Computed values

- LaYPd₂Ga₂ (space group P3̄m1), at the lattice parameters of LaScPd₂Ga₂: DFT (PBEsol) DOS within ~0.2 eV of EF 0.623 states/eV per atom, Drude plasma energy ħω_p averaged over directions 4.179 eV, in-plane Drude plasma frequency 4.201 eV, ħω_p,c 4.133 eV, product of resistivity and electron mean free path, averaged over directions 14.23 10⁻¹⁶ Ω m², in-plane ρ0 × λ (⊥ c) 14.61 10⁻¹⁶ Ω m²
- Zr₄Fe₂Pd₂Bi₃Sb (space group C2), at the lattice parameters of Zr₄Fe₂Ni₂Bi₃Sb: M05-2X computed bandgap energy 3.15 eV
- Pt₃B (space group P6₃22): OFR2 mean atomic volume 13.6 A^3/atom
- AlB₄N₄P (space group R3m), shear strain of +3.6% between the [112̄0] and [11̄00] directions: mBEEF DOS within ~0.2 eV of EF 0.017 states/eV per atom
- In₃Al₃As₂Sb₄ (space group P3m1): DFT (PBEsol) lowest optical phonon frequency at Γ (imaginary shown as negative) 25.35 1/cm
- W₂SiC (space group Imm2): DFT (LDA) (remark: doubtful: it includes the strain energy of another functional's geometry) E_mix (ref. WC and WSi, both P6̄m2) 405.6 meV per atom
- powellite (CaMoO₄), uniaxial [001] strain of +1%: DFT (LDA) mean atomic volume 12.4 A^3/atom; vs lab value: unstrained CaMoO4 (I41/a): volume = 12.99 Å³/atom (298 K, diffraction)
- MoN2 (space group P63/mmc), at 10 GPa: PBEsol+DMFT maximum PM-phase persistent d-shell moment 0.028 μB, max. d-shell μ_inst 1.659 μB